{"compound": "trigonal RbIrIO6", "space_group": "P312", "method": "DFT (r2SCAN)", "volume [A^3/atom]": 16.7}
{"compound": "Na2Cu2MnS4", "space_group": "C2/m", "method": "DFT (r2SCAN)", "volume [A^3/atom]": 17.9}
{"compound": "orthorhombic Y3NiSn2", "space_group": "Pnma", "method": "DFT (r2SCAN)", "volume [A^3/atom]": 25.5}
{"compound": "monoclinic Fr2Mg3F8", "space_group": "C2/m", "method": "DFT (r2SCAN)", "volume [A^3/atom]": 17.6}
{"compound": "tetragonal Zr8Rh", "space_group": "I4/mmm", "method": "DFT (r2SCAN)", "volume [A^3/atom]": 21.6}
{"compound": "SrPb2O2Se", "space_group": "P21/m", "method": "DFT (r2SCAN)", "volume [A^3/atom]": 23.5}
{"compound": "C8H8Br2O2", "space_group": "P21/c", "measured": "volume = 12.14 Å³/atom (298 K, diffraction)", "method": "r2SCAN+rVV10", "volume [A^3/atom]": 11.4}
{"compound": "cubic SrLa3Sb3", "space_group": "P213", "method": "r2SCAN+rVV10", "volume [A^3/atom]": 33.2}
{"compound": "cubic AlTa4Te4Se4", "space_group": "F-43m", "method": "r2SCAN+rVV10", "volume [A^3/atom]": 25.0}
{"compound": "cubic MgNi2Zn", "space_group": "Fm-3m", "method": "DFT (r2SCAN)", "volume [A^3/atom]": 12.4}
{"compound": "tetragonal Ta2NbMo5", "space_group": "I4/mmm", "method": "DFT (r2SCAN)", "volume [A^3/atom]": 16.4}
{"compound": "orthorhombic PbB2S4", "space_group": "Cccm", "method": "DFT (r2SCAN)", "volume [A^3/atom]": 19.4}
{"compound": "monoclinic Tl2Hg2ZrCl6", "space_group": "C2/m", "method": "r2SCAN+rVV10", "volume [A^3/atom]": 29.6}
{"compound": "YSc3Pt2", "space_group": "Pmc21", "method": "DFT (r2SCAN)", "volume [A^3/atom]": 21.4}
{"compound": "Cu2CrTi3(PO4)6", "space_group": "R3", "method": "r2SCAN+U", "volume [A^3/atom]": 12.1}
{"compound": "BaYbCo4O7", "space_group": "Cc", "measured": "BaYbCo4O7 (P31c): volume = 13.37 Å³/atom (diffraction)", "method": "r2SCAN+U", "volume [A^3/atom]": 13.4}